At the HSE06 level, CsNbB₂O₆ (Pmn2₁, orthorhombic) shows a theoretical least direct gap of 5.02 eV.

According to HSE06+D3, LiCdCl₃ (R3̄m, rhombohedral) has a formation energy of -1.45 eV/atom.

According to r2SCAN, Sc3Pd3SbAs2 (P-62m) has a density of 7.41 g/cm³, an energy above competing phases of 41 meV/atom, a cohesive energy of 4.78 eV/atom and a states at Fermi level of 0.15 per eV per atom.

At the PBE level, TbMn₂Si₂ (I4/mmm, tetragonal) shows a formation energy of -0.61 eV/atom.

As measured, CuI (marshite, F-43m) has a formation enthalpy of -67.8 kJ/mol (298 K). According to r2SCAN+D3, rock salt CuI has a formation energy of 0.05 eV/atom.

In experiments on CuCl (F-43m), the optical gap is 3.2 eV (Z3 exciton absorption). According to HSE06, wurtzite CuCl (P63mc) has a theoretical least direct gap of 2.46 eV.

According to r2SCAN, V2CN (R-3m) has a bulk modulus of 282 GPa.

At the r2SCAN+U level, LiCo₂O₄ (C2/c, monoclinic) shows a spin polarisation of a current along its best direction of 0.0 %, a largest altermagnetic splitting of 0.00 eV, a mean altermagnetic splitting of 0.000 eV and a lead of the best altermagnetic order over the best other of -3.2 meV per magnetic atom.

According to r2SCAN+rVV10, La₂ThSnTe₃ (Cc, monoclinic) has a density of 7.62 g/cm³, an energy above competing phases of 57 meV/atom, a cohesive energy of 5.18 eV/atom and a states at Fermi level of 0.03 per eV per atom.

At the r2SCAN level, Lu3NiPd2In3 (P-62m) shows a magnetic moment of 0.00 μB/atom.

Experimentally, LiZnN (F-43m) has a volume of 9.67 Å³/atom (diffraction). According to r2SCAN+rVV10, LiZnN (Pnma, orthorhombic) has a volume of 9.7 Å³/atom.

At the r2SCAN level, Li3Sc2Nb2C3 (P-3m1) shows a volume of 16.4 Å³/atom.

According to r2SCAN+U, V(BF₄)F (I4̄, tetragonal) has a formation energy of -3.02 eV/atom.

At the HSE06 level, LiAlF4 (F-43m) shows a magnetic moment of 0.00 μB/atom.

According to PBEsol+DMFT at 600 K, NaFePdF₆ (R3, rhombohedral) (double counting: following, kelvin: 600) has a magnetic ions' share of the states at the poorer edge of the gap by DMFT, taken as 0 if there is no gap or a wide band sets it of 63 %.

At the HSEsol level, K₃GaAs₂ (Ibam, orthorhombic) shows a theoretical band gap of 1.20 eV.

At the PBEsol+DMFT at 600 K, paramagnetic level, KY₂NiO₅ (Pnma, orthorhombic) (double counting: following, kelvin: 600) shows a gap of the paramagnet by DMFT of 0.5 eV, a paramagnet's largest lasting local moment along one axis by DMFT of 1.0 μB and a largest instantaneous local moment along one axis by DMFT of 1.35 μB.

At the r2SCAN level, Sc₃Zr₃N₂S₄ (P3m1, trigonal) shows a volume of 15.6 Å³/atom.

At the r2SCAN+rVV10 level, Ru₂Ge (Pnma, orthorhombic) shows a bulk modulus of 263 GPa.

At the HSE06 level, LiBe4Al3N6 (P-3m1) shows a theoretical least direct gap of 5.54 eV.

At the DD-r2SCANH level, NaOCN (R3m, rhombohedral) shows an excess of the least direct gap over the band gap by DD-r2SCANH of 0.20 eV.

According to r2SCAN+rVV10, Ba2CuPdO4 (C2/m) has a formation energy of -1.88 eV/atom.

Experiment gives CuCrO2 (R-3m) a band gap of 3.2 eV. According to r2SCAN+rVV10, CuCrO₂ (R3̄m, rhombohedral) has a theoretical band gap of 1.95 eV.

According to PBE, MnCr₂CN₂ (P3m1, trigonal) has a density of 6.87 g/cm³, an energy above competing phases of 79 meV/atom, a cohesive energy of 5.37 eV/atom and a states at Fermi level of 0.72 per eV per atom.

According to r2SCAN+rVV10, ZrCuSiAs-type LaZnAsO (P4/nmm) has a magnetic moment of 0.00 μB/atom.

At the r2SCAN level, LuSeF (P4/nmm, tetragonal) shows a density of 8.95 g/cm³ and an energy above competing phases of 72 meV/atom.

According to HSEsol, ordered AlAs₀.₂₅P₀.₇₅ (P4̄3m, cubic) has a theoretical band gap of 1.85 eV.

According to r2SCAN, Si2P3H5 (R3) has a volume of 19.6 Å³/atom.

At the r2SCAN level, MnAs₂ (C2/m, monoclinic) (remark: the magnetic order is undecided) shows a largest atomic moment of 3.19 μB, a magnetisation of 0.00 T, a size of the spin polarisation at Fermi level of 0.0 % and a lead of parallel spins over the best other order of -3 meV per magnetic atom.

At the PBE level, cubic perovskite KNiF3 (Pm-3m) shows a magnetic moment of 0.00 μB/atom.

At the PBE level, SrMgH4 (Cmc21) shows a formation energy of -0.39 eV/atom.

In the lab, MgSiO3 (enstatite, Pbca) shows a band gap of 8.8 eV (300 K, normal-incidence specular reflectance). According to r2SCAN0, bridgmanite (MgSiO3) (Pnma) has a theoretical band gap of 9.73 eV.